First-principles data

C22H14N2 (P21/c) | r²SCAN+D3(BJ) | lattice constant a: 9.444 Å | lattice constant b: 5.190 Å | lattice constant c: 15.14 Å | density: 1.478 g/cm³ | mean distance to the nearest neighbour: 1.157 Å | β of the conventional cell: 112.0 °
C2HgN2 (I-42d, tetragonal), 4 GPa | HSE06+D3 | lattice constant a: 9.175 Å | lattice constant c: 8.133 Å | density: 4.901 g/cm³ | mean distance to the nearest neighbour: 1.329 Å | shortest distance from N to its first shell of neighbours: 1.153 Å | longest distance from N to its first shell of neighbours: 1.153 Å; vs measured: C2HgN2 (I-42d) at ambient pressure: density 3.996 g/cm³; C2HgN2 (tetragonal, I-42d) at ambient pressure: a = 9.68, c = 8.9 Å
BaZn2Bi2 (I4/mmm, tetragonal), +1.5% strain applied along the [110] axis | r²SCAN | lattice constant a: 5.076 Å | lattice constant c: 11.02 Å | density: 8.030 g/cm³ | mean distance to the nearest neighbour: 2.910 Å | shortest distance from Bi to its first shell of neighbours: 2.966 Å | longest distance from Bi to its first shell of neighbours: 2.966 Å
ScNiO3 (Pnma, orthorhombic), FM ordering | r²SCAN | lattice constant a: 5.328 Å | lattice constant b: 7.261 Å | lattice constant c: 4.938 Å | density: 5.273 g/cm³ | mean distance to the nearest neighbour: 1.949 Å
Y6AgIn5 (Cmmm, orthorhombic) | r²SCAN | lattice constant a: 5.303 Å | lattice constant b: 15.92 Å | lattice constant c: 7.431 Å | density: 6.432 g/cm³ | mean distance to the nearest neighbour: 3.203 Å | shortest distance from Y to its first shell of neighbours: 3.178 Å
wurtzite LiBr | GGA-PBEsol | lattice constant a: 4.138 Å | lattice constant c: 6.610 Å | density: 2.943 g/cm³ | mean distance to the nearest neighbour: 2.514 Å | shortest distance from Li to another atom: 2.514 Å; vs measured: LiBr (Fm-3m): density 3.47 g/cm³ (single crystal, 298 K)
SrMg2Rh4Si4 (I-42m, tetragonal), 5 GPa | r²SCAN | lattice constant a: 6.881 Å | lattice constant c: 7.935 Å | density: 5.836 g/cm³ | mean distance to the nearest neighbour: 2.429 Å | mean distance from the Rh site to its 4 nearest neighbours: 2.354 Å
orthorhombic AgCNS (Pnnm) | r²SCAN | lattice constant a: 6.938 Å | lattice constant b: 11.25 Å | lattice constant c: 4.109 Å | density: 3.437 g/cm³ | mean distance to the nearest neighbour: 1.541 Å | shortest distance from S to its first shell of neighbours: 1.644 Å; vs measured: a = 7.043, b = 11.219, c = 4.083 Å (diffraction, on the paper's own axes); AgCNS (C2/c): density 3.746 g/cm³